AFQMC run on Cs3FH2 (Fmmm, no. 69) finished: cohesive energy per atom = 2.418 eV per atom
r2SCAN meta-GGA run on Ni4PbSc (Cmmm, no. 65), at the lattice parameters of ScNi4Ga finished: average nearest-neighbor distance = 2.388 Å, average distance from the Pb site to its 8 nearest neighbors = 2.459 Å
mBJ run on CaHMgSb (P4/nmm, no. 129) finished: directionally averaged hole effective mass (harmonic mean) = 0.487 mₑ
HSE06 hybrid DFT run on BiIn4 (P-3m1, no. 164), +1.6% [1-100] uniaxial strain, lateral dimensions fixed finished: DOS near E_F (about ±0.2 eV) = 0.378 states/eV per atom, E_strain = 1.295 meV atom⁻¹, applied uniaxial stress (σ > 0 for tension) = 0.911 GPa
r2SCAN meta-GGA run on AlNaO4Sn (I-4, no. 82) finished: calculated bandgap energy = 3.51 eV
r2SCAN meta-GGA run on MgSeTeZn (Cc, no. 9) finished: mean atomic volume = 27.6 A^3/atom
mBEEF run on AsCaLi (P4/nmm, no. 129) finished: mean atomic volume = 28.8 A^3/atom
HSE06 hybrid DFT run on TiFeNiSi2 (I-4m2) finished: B_0 = 196 GPa
HSE06 hybrid DFT run on Al2PSb (I-42d, no. 122) finished: enthalpy of formation = -0.47 eV per atom
DFT (PBEsol) run on VZn3Cu2 (P4/mmm) (remark: doubtful) finished: electron-phonon coupling parameter = 0.350
r2SCAN meta-GGA run on AsIn2N (P-4m2, no. 115), biaxially strained by -0.8% in the (001) plane finished: mean atomic volume = 21.2 A^3/atom
HSE06 hybrid DFT run on BeHgTe3Zn (P3m1, no. 156) finished: mean atomic volume = 28.8 A^3/atom
DFT (PBEsol) run on Ga2Pt3Zn (P4/mmm, no. 123) finished: DOS near E_F (about ±0.2 eV) = 0.300 states/eV per atom, G_Hill = 24.37 GPa, E_Hill = 70.18 GPa, elastic stiffness coefficient c11 = 213.8 GPa, elastic stiffness coefficient c12 = 211.2 GPa, elastic stiffness coefficient c13 = 138.5 GPa
TASK run on AuCsO2 (C2/m, no. 12) finished: threshold energy for strong absorption (10 per micrometer) = 3.617 eV, reflectance (589 nm) = 12.64 %, RI at 589 nm = 2.103, k (589 nm) = 0.022, RI at 193 nm = 1.695, k (193 nm) = 0.217
optB86b-vdW run on NbW2 (Cmcm, no. 63) finished: DOS near E_F (about ±0.2 eV) = 0.419 states/eV per atom
PET-MAD-S 1.6 (machine-learned potential) run on Br2ClI3Rb2Zr (Cm, no. 8) (remark: doubtful: the cell and its end members may not have kept one structure) finished: mixing energy relative to Rb2ZrClBr5 and Rb2ZrClI5 in the I4mm structure = -8.688 meV atom⁻¹
DD-PBE0 run on Y2Se2Te (P-3m1), on the lattice of Y2S2Te finished: calculated bandgap energy = 1.60 eV
r2SCAN meta-GGA run on Al2PtTi (Fm-3m, no. 225) (remark: doubtful) finished: maximum site-projected spin moment = 1.603 Bohr magnetons
HSE06 hybrid DFT run on GeSb2Se2Te2 (R-3m, no. 166), biaxially strained by +2% in the (10-10) plane finished: DOS near E_F (about ±0.2 eV) = 0.037 states/eV per atom, E_strain = 4.881 meV atom⁻¹, half-trace of the in-plane stress tensor (compression negative) = 1.490 GPa
r2SCAN meta-GGA run on Ag2RhTi (I4/mmm, no. 139), pressure: 3 GPa (remark: doubtful) finished: min. optical phonon freq. at Γ (imag. as negative) = 64.23 1/cm
DFT (PBEsol) run on BiLaO2S (P21/m, no. 11) finished: enthalpy of formation = -2.07 eV per atom
DFT-LDA run on chalcopyrite copper gallium sulfide (I-42d, no. 122) (remark: without LO-TO splitting) finished: maximum zone-center phonon frequency (no LO-TO splitting) = 369 1/cm; vs expt.: highest zone-centre phonon = 372 cm⁻¹ (chalcopyrite, Raman spectroscopy)
CAM-B3LYP run on Mg3S3Se2Zn2 (R3m, no. 160), pressure: 2 GPa finished: calculated bandgap energy = 5.94 eV
GW (G0W0@HSE06) run on In3Na3S5Se (P31m, no. 157), pressure: 2 GPa finished: calculated bandgap energy = 3.40 eV
DFT (PBEsol) run on Zn2SeTe (R3m), +2% biaxial strain in the (0001) plane finished: min. optical phonon freq. at Γ (imag. as negative) = 45.70 1/cm
LAK run on lithium indium oxide (R-3m, no. 166) finished: calculated bandgap energy = 3.11 eV; vs expt.: LiInO2 (tetragonal, I41/amd): band gap = 4.0 eV (powder, UV-vis diffuse reflectance)
vdW-DF2 run on CdZn3SnO6 (R3m) finished: mean atomic volume = 13.9 A^3/atom
BEEF-vdW run on AlPtSr2 (R3m, no. 160), -2% strain applied along the [11-20] axis finished: DOS near E_F (about ±0.2 eV) = 0.846 states/eV per atom, average v_F = 4.064 10⁵ m/s, E_strain = 0.756 meV atom⁻¹, applied uniaxial stress (σ > 0 for tension) = -0.312 GPa
HSE06 hybrid DFT run on Sn5SSe2Te2 (I4mm), on the lattice of Pb5SSe2Te2 finished: calculated bandgap energy = 0.56 eV
HSE06 hybrid DFT run on BaCuIr2 (R3m, no. 160), biaxially strained by -3.6% in the (0001) plane finished: calculated bandgap energy = 0.00 eV
r2SCAN meta-GGA run on BeCd3Te2Se2 (Cmm2) finished: calculated bandgap energy = 1.35 eV
r2SCAN meta-GGA run on AuCuRb2Se2 (C2/m, no. 12), +1% strain applied along the [001] axis finished: a-axis length = 15.23 Å, cell parameter along the b axis = 5.115 Å, cell length c = 5.314 Å, ρ = 4.728 g/cm³, average nearest-neighbor distance = 2.704 Å, d_min(Rb–first shell) = 3.466 Å